ferroelectric orthorhombic hafnium(IV) oxide, -1.2% biaxial strain in the (001) plane
functional: PBE
strain energy Es: 4.868 meV/atom
direction-averaged in-plane stress σip (positive for tension): -5.533 GPa

CrFe₃O₆ [No. 146], +2% biaxial strain in the (0001) plane
functional: r2SCAN
highest spin magnetic moment among all atomic sites: 3.968 Bohr magnetons

NiCu₃ [No. 221]
functional: EAM (force field)
modulus of rigidity (Hill average): 61.11 GPa
Young's modulus E in the Hill approximation: 158.9 GPa
C11: 177.2 GPa
C12: 110.3 GPa
C44: 91.41 GPa
Poisson's ratio (Voigt–Reuss–Hill average): 0.300

MgF₂ (magnesium difluoride) [No. 205]
functional: SevenNet-l3i5 (machine-learned potential)
V/N: 10 Å³/atom
experimental value: MgF2 (P42/mnm): volume = 10.88 Å³/atom (diffraction)

HfSi (hafnium monosilicide) [No. 65], on the lattice of NbSi
functional: PBE
theoretical E_gap: 0.0 eV

CuZr [Cm], +1.5% biaxial strain in the (010) plane
functional: PBEsol
maximum first-shell bond length around zirconium: 3.318 Å
strain along the (010) plane normal: -1.472 %

SnGeSi₃ [No. 160]
functional: PBEsol
theoretical E_gap: 0.0 eV

ZnO (zinc monoxide) [No. 216], -1.5% biaxial strain in the (111) plane
functional: PBEsol
V/N: 12 Å³/atom
experimental value: unstrained ZnO (P63mc): volume = 11.90 Å³/atom (293 K, diffraction)

Ti₄Co₇Ge₆ [No. 229]
functional: PBE+rVV10L
electronic density of states near the Fermi level (within about 0.4 eV): 0.679 states/eV per atom

AgTaP₂ [No. 166], at 2.5 GPa
functional: PBEsol
remark: doubtful: the k-mesh, or the interpolation on it, may be too coarse
electronic density of states near the Fermi level (within about 0.2 eV): 0.347 states/eV per atom

Be₂Zn₂S₃Se [No. 156]
functional: PBE
total (electronic + ionic) dielectric constant: 9

GaSe, sheet, +4% biaxial strain in its plane
functional: HSE06
theoretical E_gap: 2.1 eV